We ran PBEsol on CoFe3Pt2 (C2/m) and found that its bulk modulus B is 218 GPa. In experiments on PdTe (P63/mmc), the volume is 21.17 Å³/atom (diffraction). When kotulskite (PdTe) is calculated with r2SCAN, the volume is 21.7 Å³ per atom.